Computed values

| Formula | Space group | System | Theory | Remark | Result | measured |
|---|---|---|---|---|---|---|
| tetragonal GaAgSe$_2$ | P$\bar{4}$m2 | - | r²SCAN+rVV10 | - | rms thermal displacement of Ag atoms parallel to c at 298 K 0.163 angstrom; rms vibrational amplitude of silver in a direction perpendicular to c at 298 K 0.219 angstrom; rms thermal displacement of Ga atoms parallel to c at 298 K 0.126 angstrom; rms vibrational amplitude of gallium in a direction perpendicular to c at 298 K 0.114 angstrom; rms thermal displacement of Se atoms parallel to c at 298 K 0.122 angstrom; rms vibrational amplitude of selenium in a direction perpendicular to c at 298 K 0.136 angstrom | - |
| Cs2S3 | Cmc21 | - | DFT-r2SCAN | signs depend on the cell's orientation | second-harmonic generation coefficient d33 28.2 pm/V; second-harmonic generation coefficient d31 18.9 pm/V; second-harmonic generation coefficient d32 3.85 pm/V | - |
| AgBiSeS | P63mc | - | r²SCAN and r²SCAN+rVV10 | signs depend on the cell's orientation | electronic term of the EO tensor element r$_{51}$ 2.79 pm/V; electronic term of the EO tensor element r$_{33}$ -1.49 pm/V; electronic term of the EO tensor element r$_{13}$ 1.80 pm/V | - |
| monoclinic Mo$_2$Ba$_3$O$_8$ | C2 | - | r²SCAN+U | - | c$_v$ at 298 K 0.363 J/(g K) | - |
| monoclinic As$_2$Se$_3$ | C2/m | arsenic 3d5/2 core state | DFT-HSE06 | - | core-electron binding energy (CEBE) measured from the VB top 41.37 eV | - |
| InTeS | P21/c | - | HSE06 + spin-orbit coupling | - | electrical conductivity per relaxation time σ/τ of the undoped material at 300 K 0.00060 ×10¹⁸ per Ω m s; electrical conductivity per relaxation time σ/τ of the undoped material at 600 K 0.14 ×10¹⁸ per Ω m s; electrical conductivity per relaxation time σ/τ of the undoped material at 900 K 1.1 ×10¹⁸ per Ω m s | - |
| orthorhombic AuLaBaSeS$_2$ | Cmcm | - | r²SCAN + spin-orbit coupling | - | intrinsic thermopower at 900 K -358 μV K⁻¹ | - |
| Sm2O3 | Ia-3 | - | DFT-r2SCAN | without LO-TO splitting | top zone-centre optical mode 566 cm-1 | highest zone-centre phonon = 554 cm⁻¹ (powder, Raman) |
| monoclinic double perovskite NbYbSr$_2$O$_6$ | - | at T = 300 K | DFT-r2SCAN | - | median mean free path of heat carriers 22 nm; thermal-conductivity-weighted median phonon group velocity 2.8 km s⁻¹; median lifetime of heat-carrying phonons 7.8 ps | - |
| Bi2S6O21 | P-1 | - | DFT-r2SCAN | - | strongest infrared line wavenumber 1260 cm-1; infrared intensity I$_{IR}$ of the strongest IR-active phonon 2431 km/mol; total infrared intensity 23704 km/mol; ω$_{LO}$,max 1406 cm-1 | - |
| LuNbO4 | C2/m | electrons | HSE06 + spin-orbit coupling | - | peak τ-scaled power factor σS²/τ at 300 K 5.5 ×10¹⁰ W/(m K² s); peak τ-scaled power factor σS²/τ at 600 K 14 ×10¹⁰ W/(m K² s); peak τ-scaled power factor σS²/τ at 900 K 20 ×10¹⁰ W/(m K² s) | - |
| Zr6RuSb2 | P-62m | - | DFT-r2SCAN | - | energy below which phonons contribute half of the electrical resistivity at 77 K 8.8 meV | - |
| CsZn2HP2O8 | Cmce | - | DFT-r2SCAN | - | E$_{form}$ -2.15 eV per atom | - |
| orthorhombic PbK$_2$O$_3$ | Cmc2$_1$ | - | DFT-r2SCAN | signs depend on the cell's orientation | electronic term of the EO tensor element r$_{42}$ 2.02 pm/V; electronic term of the EO tensor element r$_{23}$ 2.52 pm/V; electronic term of the EO tensor element r$_{51}$ -0.78 pm/V; electronic term of the EO tensor element r$_{13}$ -1.04 pm/V; electronic term of the EO tensor element r$_{33}$ -0.66 pm/V | - |
| monoclinic V$_6$O$_5$F$_{19}$ | Cm | - | r²SCAN+U+rVV10 | without LO-TO splitting | top zone-centre optical mode 1040 cm-1 | - |
| rhombohedral Sc$_2$Rb$_3$Cl$_9$ | R$\bar{3}$c | at T = 300 K | r²SCAN+rVV10 | - | κ$_{lat}$ (a axis) 0.45 W/mK; lattice thermal conductivity along [010] 0.45 W/mK; c-axis phonon thermal conductivity k$_{ph}$ 0.61 W/mK | - |